Calculated properties

| Compound | Symmetry | Case | Theory | Volume [Å³/atom] | observed |
|---|---|---|---|---|---|
| VW4Si2B | I4/mcm, tetragonal | - | r2SCAN | 13.1 | - |
| Rb2LiAlF6 | Fm-3m, cubic | - | PBEsol | 13.1 | - |
| TaWB2 | P63/mmc | - | r2SCAN | 12.3 | - |
| YPt5Sb | R-3m, rhombohedral | - | r2SCAN | 18.2 | - |
| PON | I212121 | - | r2SCAN | 12.4 | - |
| SrCdBi2 | I4/mmm, tetragonal | - | r2SCAN | 31.8 | - |
| HfAuAl | P-6m2, hexagonal | spin polarisation off | r2SCAN | 18.2 | - |
| CoB | Cmcm, orthorhombic | - | PBE | 7.8 | CoB (Pnma): volume = 7.86 Å³/atom (diffraction) |